[DFT (PBE)] Y2FeAlO6 [P4/mmm] (remark: doubtful): largest spin moment on one atom = 2.018 μB
[r2SCAN meta-GGA] F₅MnZn [No. 15]: largest spin moment on one atom = 3.750 μB
[DFT (PBEsol)] NaScMn2O6 [I-42m] (remark: not the ground state): largest spin moment on one atom = 2.603 μB
[B3LYP] Ho2O2S [P-3m1]: largest spin moment on one atom = 3.936 μB; vs observed: ordered moment 7.9 μB (for Ho, 1.5 K)
[DFT (PBEsol)] Cl₆LaPr [No. 174]: largest spin moment on one atom = 1.914 μB
[PBE+U] EuPdSi [No. 198]: largest spin moment on one atom = 6.730 μB
[DFT (PBE)] As₈GeNi₄ [No. 88]: largest spin moment on one atom = 0.000 μB
[rSCAN] As₂CaMn₂ [No. 164], (0001)-plane biaxial strain: +2%, cell clamped out of plane: largest spin moment on one atom = 4.090 μB
[DFT-LDA] BaBiMnP [No. 139]: largest spin moment on one atom = 3.412 μB
[r2SCAN meta-GGA] CrO₈Se₂Tl [No. 12]: largest spin moment on one atom = 2.860 μB
[DFT (PBE)] TaFeAs [Pnma]: largest spin moment on one atom = 0.000 μB
[DFT (PBE)] BiCr₂O₆Sb [No. 146]: largest spin moment on one atom = 2.472 μB
[r2SCAN meta-GGA] CoF₁₂Ni₃Rb₄ [No. 166]: largest spin moment on one atom = 2.730 μB
[PBE+U] CoF₄Hg [No. 60]: largest spin moment on one atom = 2.790 μB
[PBEsol+U] F₈FeMg₃ [No. 65], +5.4% shear, axes [010] and [100]: largest spin moment on one atom = 3.811 μB
[DFT-LDA] MoSe₄V [No. 187]: largest spin moment on one atom = 0.503 μB
[PBE+U] CoAl2F9 [Cmcm]: largest spin moment on one atom = 3.270 μB
[PBE+U] LiO₄TaV [No. 95]: largest spin moment on one atom = 2.650 μB
[r2SCAN meta-GGA] Al₂Li₂Mn₂O₇ [No. 163]: largest spin moment on one atom = 3.660 μB
[DFT (PBEsol)] FeCo2Ga [Cmmm]: largest spin moment on one atom = 2.746 μB
[DFT (PBE)] Mn₂SeTe [No. 10], [001] axis strained uniaxially by +1.5%: largest spin moment on one atom = 4.077 μB, energy relative to the unstrained cell = 1.263 meV/atom, uniaxial stress, positive in tension = 1.434 GPa
[DFT (PBE)] CNiO₃ [No. 167], (0001) in-plane biaxial strain of +0.5%: largest spin moment on one atom = 1.586 μB, energy relative to the unstrained cell = 0.283 meV/atom, mean in-plane stress, positive in tension = 1.435 GPa; vs observed: CNiO3 (R-3c): ordered moment 1.9 μB (for Ni, at 4.5 K, by neutron diffraction, on a powder)
[r2SCAN meta-GGA] CuO₄SiV [No. 63]: largest spin moment on one atom = 1.960 μB
[DFT (PBE)] Co15In4Ge [P4/mmm]: largest spin moment on one atom = 1.530 μB
[DFT (PBEsol)] Cu₂OSe [No. 187]: largest spin moment on one atom = 0.141 μB
[PW91] Al₅CoCu₃ [No. 10], at p = 2 GPa (remark: doubtful): largest spin moment on one atom = 0.427 μB
[rev-vdW-DF2] CuGe₂O₆Pb₃ [No. 99]: largest spin moment on one atom = 0.078 μB
[PBE+U] SrFe2Ge2O7 [Cmcm]: largest spin moment on one atom = 3.710 μB
[HSE06 hybrid DFT] GeCr2SiSe6 [R3]: largest spin moment on one atom = 3.301 μB
[HSE06 hybrid DFT] cubic perovskite F₃KNi: largest spin moment on one atom = 1.756 μB; vs observed: ordered moment 2.2 μB (cubic, for Ni, 4.2 K)
[r2SCAN meta-GGA] AuCsF₆Mn [No. 74]: largest spin moment on one atom = 3.420 μB
[DFT (PBE)] Mn₁₂P₇V₂ [No. 174]: largest spin moment on one atom = 2.440 μB